Calculated properties

Formula & Symmetry & Case & Theory & Remark & Result & measured \\
\hline
Ni$_7$Al & I4/mmm & - & PET-OMat-S (machine-learned potential) & - & cell volume per atom 11.0 Å³/atom & - \\
BaPbCu4O6 & C2/m & - & SevenNet-0 (machine-learned potential) & - & cell volume per atom 14.9 Å³/atom & - \\
RuCuTi$_2$ & Fm$\bar{3}$m & - & DFT (LDA) & - & ΔH$_f$ -0.36 eV per atom & - \\
LaCrSi$_2$ & Cmcm & - & hybrid DFT (HSE06) & not the ground state & ΔH$_f$ -0.56 eV per atom & - \\
BaCaAu2 & P4/mmm & - & DFT (r2SCAN) & - & ρλ product along [001] 14.57 10⁻¹⁶ Ω m² & - \\
ordered In$_{0.5}$Ga$_{0.5}$S & P2$_1$/m & - & hybrid DFT (HSE06) & - & ΔH$_f$ -0.57 eV per atom & - \\
Ga$_2$AlPAs$_2$ & P3m1 & at 2 GPa & ωB97X & - & computed VBM–CBM gap 6.28 eV & - \\
CsK$_2$Br$_3$ & Immm & at 4 GPa & DFT-PBEsol & without LO-TO splitting & ω$_{max}$(Γ) 166 cm^-1 & - \\
ordered Mg$_{0.2}$Zn$_{0.8}$S & R3m & - & PET-OMAD-S (machine-learned potential) & - & cell volume per atom 19.8 Å³/atom & - \\
KAgSe & P4/nmm & - & DFT (r2SCAN) & - & ΔH$_f$ -0.80 eV per atom & - \\
zinc-blende mercury telluride & - & -4.5% biaxial strain in the (001) plane & DFT (LDA) & without LO-TO splitting & ω$_{max}$(Γ) 133 cm^-1 & HgTe (zinc blende, F-43m): highest zone-centre phonon = 116 cm⁻¹ (film, 1.5 K, resonant Raman scattering) \\
Sr$_2$Li$_2$CoO$_2$S$_2$ & I4/mmm & - & DFT-PBEsol & - & cell volume per atom 15.4 Å³/atom & - \\